First-principles data

formula  symmetry  case  theory  remark  result  experiment
zinc-blende GaN  F-43m, cubic  (1 1 0) surface plane, 9.7 Å film  PBE+D3(BJ)  doubtful: it includes the strain energy of another functional's geometry  γ_surf 2.06 J m-2  -
wurtzite CdTe  P63mc, hexagonal  (11-20) surface plane, 9.2 Å film  PBE+D3(BJ)  -  E_vac − E_CBM 3.65 eV  CdTe (F-43m): electron affinity 4.28 eV
SiGe  Cm  Bi substituting for Ge (site 4 of 5), 6.67% Bi  GGA-PBE  doubtful: the k-points may have missed a band edge, or a crossing of bands  calculated largest spacing between adjacent energy levels near the Fermi level 0.497 eV  Si0.5Ge0.5 (alloy, amorphous): optical gap 1.45 eV (film, hydrogenated a-Si,Ge:H, about 50 at.% Ge, glow discharge, Tauc plot)
SnVO4  I41md, tetragonal  -  PW91  -  maximum site-projected spin moment 0.997 μB  -
TiBrCl  P4/nmm, tetragonal  -  GGA-PBEsol  doubtful: it includes the strain energy of another functional's geometry  formation energy from the elements -1.13 eV/atom  -
ordered In0.5Al0.5As0.5Sb0.5  P3m1, trigonal  Pb(In) defect, 1 in 9  GGA-PBEsol  -  a-axis lattice constant 4.340 Å; lattice parameter c 7.093 Å; average distance from the dopant site to its 4 nearest neighbors 2.821 Å; volumetric strain based on volume per atom 1.075 %  -
ordered Ga0.5In0.5N  R-3m, rhombohedral  (11-20) surface plane, 4.8 Å film  PET-OMAD-S+D3(BJ) (machine-learned potential)  -  γ_surf 2.23 J m-2  -
Ti2SeS  P-6m2  (11-20) surface, 11.5 Å film  vdW-DF-cx  -  D(E) averaged from about 0.2 eV below to about 0.2 eV above E_F 0.761 states/eV per atom  -